Calculated properties

crystal; symmetry; case; method; remark; result; measured
tetragonal Pt2Si; -; gallium atom occupying a silicon lattice site, 1 out of 8; PET-OMat-S (machine-learned potential); -; substitution energy 0.4 eV; -
GaAl3AsSb3; R3m; (11-20) surface, 6.5 Å film; PBE; -; ionization energy 4.9 eV; -
(100) Hf4N3 surface; I4/mmm; 11.2 Å thick film; r2SCAN; -; surface energy 1.7 J/m2; -
rock-salt PbTe; Fm-3m; bromine atom occupying a tellurium lattice site, 1 out of 16; PBEsol; doubtful; substitution energy -0.5 eV; -
AlW2Si3; P4mm; germanium atom occupying a silicon lattice site (next to 4 Al, 1 Si and 5 W), 1 out of 12; optB88-vdW; -; density of states within about 0.4 eV of the Fermi level 0.333 states/eV per atom; -
GaInAsSb; R3m; tin atom occupying an antimony lattice site, 1 out of 7; PBE; -; density of states within about 0.4 eV of the Fermi level 0.173 states/eV per atom; -
MoSSe; P-6m2; (0001) biaxial strain, ε∥ = +0.8%; LDA; -; "computed widest gap near the Fermi level 0.482 eV; computed gap between filled and empty levels 0.482 eV"; MoSSe (Janus 1H monolayer, P3m1): optical gap = 1.75 eV (monolayer, 77 K, photoluminescence)
RuPdZnPb; P4mm; (110) surface, 11.4 Å film; PBEsol; -; work function 4.5 eV; -